Calculated properties

We ran CHGNet 0.3.0 (machine-learned potential) on cubic perovskite PbSnO3 (+1% axial strain in the [001] direction) and found that its cell volume per atom is 14.1 Å³ per atom. In the lab, unstrained PbSnO3 (Fd-3m) shows a volume of 15.39 Å³/atom (diffraction).

When ordered Sn0.5Si1.5GeC (Cm, no. 8) (+1% axial strain in the [001] direction) is calculated with PBEsol, the cell volume per atom is 16.7 Å³ per atom.

When Cd2SeTe (R3m) (+1.2% biaxial strain in the (0001) plane) is calculated with PBE, the cell volume per atom is 33.4 Å³ per atom.

We ran PBE on CoIr2 (P-3m1, no. 164) ((0001) biaxial strain, ε = +1%) and found that its cell volume per atom is 13.7 Å³ per atom.

We ran rev-vdW-DF2 on ordered SnS0.25Se0.25Te0.5 (P2/m, no. 10) and found that its cell volume per atom is 30.2 Å³ per atom.

When TaW2 (I4/mmm, no. 139) is calculated with PBEsol, the cell volume per atom is 16.1 Å³ per atom.

When RuCoNi2Si8 (P2/m, no. 10) is calculated with LDA, the cell volume per atom is 13.0 Å³ per atom.

We ran PBEsol on ordered Mg0.5Hg0.5Se (R3m, no. 160) ((10-10) biaxial strain, ε = +2%) and found that its cell volume per atom is 28.6 Å³ per atom.

When fcc Fe is calculated with PBE (remark: not the ground state), the cell volume per atom is 10.6 Å³ per atom. In experiments on it, the volume is 11.58 Å³/atom (diffraction).

When cubic GeS (Fm-3m, no. 225) (at 2 gigapascals) is calculated with PBE+SOC, the cell volume per atom is 19.5 Å³ per atom. In the lab, GeS (Pnma) at ambient pressure shows a volume of 20.54 Å³/atom (diffraction).

When ScIn2B3N6 (P31m, no. 157) is calculated with MACE-MPA-0 (machine-learned potential), the cell volume per atom is 10.3 Å³ per atom.

We ran optB88-vdW on Cu6SeS5 (P3m1, no. 156) (at 1.5 gigapascals) and found that its cell volume per atom is 17.7 Å³ per atom.